Simulation summary

MgHg(SH)SCl in P21/m / HSE06+D3 / calculated minimum direct band gap: 2.48 eV / calculated band gap with SOC: 2.49 eV / ρ_calc: 4.45 g/cc / decomposition energy (negative if stable): 67 meV/atom
AgCsS in P4/nmm / hybrid DFT (HSE06) / calculated minimum direct band gap: 2.02 eV / calculated band gap with SOC: 1.95 eV
CuRbO2 in Cmcm / hybrid DFT (HSE06) / calculated minimum direct band gap: 3.42 eV
CoPSe in Pbca / hybrid DFT (HSE06) / calculated minimum direct band gap: 1.79 eV / calculated band gap with SOC: 1.46 eV
Bi5Y3O8I4Br4 in Cmm2 / hybrid DFT (HSE06) / calculated minimum direct band gap: 3.11 eV
RaTe in P63/mmc / hybrid DFT (HSE06) / calculated minimum direct band gap: 2.78 eV / calculated band gap with SOC: 2.38 eV
Ba3SbBO3 in P63/mmc / hybrid DFT (HSE06) / calculated minimum direct band gap: 2.43 eV
BiAg2IF4 in P4/mmm / hybrid DFT (HSE06) / calculated minimum direct band gap: 2.00 eV / calculated band gap with SOC: 1.38 eV / ρ_calc: 7.37 g/cc / decomposition energy (negative if stable): 27 meV/atom
Mg3P2O8 in Cmce / DFT (r2SCAN) / calculated minimum direct band gap: 6.30 eV
Re2WBa2O12 in C2/c / DFT-PBEsol / calculated minimum direct band gap: 3.48 eV
Al2GaScO6 in Pna21 / hybrid DFT (HSE06) / calculated minimum direct band gap: 6.02 eV / calculated band gap with SOC: 6.02 eV
zircon-type VGdO4 / hybrid DFT (HSE06) / calculated minimum direct band gap: 4.52 eV
TaCs3O4 in P213 / hybrid DFT (HSE06) / calculated minimum direct band gap: 5.47 eV
Ba12H5I12F7 in P222 / hybrid DFT (HSE06) / calculated minimum direct band gap: 4.68 eV / calculated band gap with SOC: 4.54 eV / ρ_calc: 5.18 g/cc / decomposition energy (negative if stable): 1 meV/atom
WMgRa2O6 in Fm-3m / hybrid DFT (HSE06) / calculated minimum direct band gap: 4.38 eV / calculated band gap with SOC: 4.28 eV
rock-salt InN / hybrid DFT (HSE06) / calculated minimum direct band gap: 1.92 eV / calculated band gap with SOC: 1.03 eV [measured: InN (P63mc): band gap 0.7 eV (photoluminescence); InN (phase not stated): band gap 0.7 eV (298 K, low doping, approximate)]
Ac4SbAs2N in I-42d / DFT (r2SCAN) / calculated minimum direct band gap: 0.88 eV / calculated band gap with SOC: 0.69 eV
La6XeO12 in R-3 / hybrid DFT (HSE06) / calculated minimum direct band gap: 2.44 eV
InBiO3 in Pnma / hybrid DFT (HSE06) / calculated minimum direct band gap: 3.79 eV / ρ_calc: 9.03 g/cc
InNiZrLi in F-43m / hybrid DFT (HSE06) / calculated minimum direct band gap: 1.37 eV / calculated band gap with SOC: 0.82 eV
ordered Ge0.75Si0.25 in P3m1 / hybrid DFT (HSE06) / calculated minimum direct band gap: 0.65 eV / calculated band gap with SOC: 0.55 eV
Al5GaIn5ScTeS17 in P1 / hybrid DFT (HSE06) / calculated minimum direct band gap: 2.99 eV / calculated band gap with SOC: 2.85 eV / ρ_calc: 3.36 g/cc / decomposition energy (negative if stable): 26 meV/atom
KBaZrTaO6 in P4/nmm / hybrid DFT (HSE06) / calculated minimum direct band gap: 4.21 eV
Li3NbO4 in C2/m / hybrid DFT (HSE06) / calculated minimum direct band gap: 5.48 eV